DFT-r2SCAN predicts that Na2Ti6O11 [C2/m] has a calculated band gap of 0.09 eV.
DFT-HSE06 gives Sr₅Y₂O₈ [Cmcm] a calculated band gap of 4.73 eV.
DFT-HSE06 predicts that In₂AsSe [P-3m1] has a calculated band gap of 0.38 eV.
DFT-HSE06 predicts that Na₂Ag₂GaAl₃O₈ [P1] has a calculated band gap of 3.09 eV.
DFT-HSE06 gives CsBa₂Mo₂ReO₁₂ [C2/c] a calculated band gap of 4.71 eV.
Experiment gives ZnO2 (Pa-3) a band gap of 4.6 eV (nanostructure, optical absorption). DFT-HSE06 gives ZnO2 [Pa-3] a calculated band gap of 4.47 eV.
r2SCANh gives Cu17In9Ga9RhO36 [P3m1] a calculated band gap of 0.84 eV.
DFT-HSE06 predicts that CsNdTe₂ [R-3m] (remark: 4f levels left out) has a calculated band gap of 1.96 eV.
DFT-HSE06 gives CsGe2SiP3 [C2/m] a calculated band gap of 1.86 eV.
an optimally tuned hybrid with spin-orbit coupling predicts that RbCuHfSeS₂ [Cmcm] has a calculated band gap of 1.74 eV.
r2SCAN+rVV10 predicts that Ba₅Bi₂O₂ [P4/mmm] has a calculated band gap of 0.48 eV.
r2SCAN+rVV10 gives PbCdZn4BeIn8Se20 [I-4] a calculated band gap of 0.65 eV.
DFT-HSE06 predicts that Y₂AsN [Pnma] has a calculated band gap of 0.63 eV.
DFT-HSE06 gives LiW₃Si₆ [P4/nmm] a calculated band gap of 0.00 eV.
When BaO (Fm-3m) is measured, the band gap is 4.2 eV (single crystal). DFT-HSE06 gives rock-salt barium oxide a calculated band gap of 3.32 eV.
HSE06+D3 predicts that BeBr2 [Ibam] has a calculated band gap of 6.54 eV.
DFT-HSE06 gives ordered In₀.₅Ga₀.₅I₂ [Pnna] a calculated band gap of 2.34 eV.
HSEsol gives Ba₂₄AuIn₁₆P₃₁ [P1] a calculated band gap of 0.78 eV.
QSGW gives SbO(PO₄) [C2/c] a calculated band gap of 7.43 eV.
DFT-HSE06 predicts that MgV2O6 [C2/c] has a calculated band gap of 4.44 eV.
DFT-r2SCAN predicts that Co7Al22O40 [C2] has a calculated band gap of 2.16 eV.
DFT-HSE06 gives La3Cu3Bi4 [I-43d] a calculated band gap of 0.52 eV.
DFT-HSE06 predicts that Ga₂Al₇As₉ [P3m1] has a calculated band gap of 1.89 eV.
DFT-HSE06 predicts that Be₂PoTe [P-4m2] has a calculated band gap of 2.09 eV.
G0W0 with spin-orbit coupling predicts that Ga₈Al₈GeSi₃Sb₈Te₄ [P222] has a calculated band gap of 1.43 eV.
DFT-HSE06 predicts that GaTi₁₄Sn₄RuO₄₀ [P-1] has a calculated band gap of 2.14 eV.
DFT-r2SCAN predicts that Ti2Ag3C [P-3m1] has a calculated band gap of 0.00 eV.
DFT-HSE06 predicts that Sr₂ZnO₃ [Immm] has a calculated band gap of 2.41 eV.
DFT-HSE06 gives Rh₂Ge₃Te₃ [P1] a calculated band gap of 0.35 eV.
DFT-HSE06 predicts that K₉HC₁₃O(OH)₈ [P1] has a calculated band gap of 0.18 eV.
DFT-HSE06 predicts that RbScTe₂ [R-3m] has a calculated band gap of 1.52 eV.
DFT-HSE06 predicts that Mg₁₁Fe₄O₁₅ [Immm] has a calculated band gap of 3.39 eV.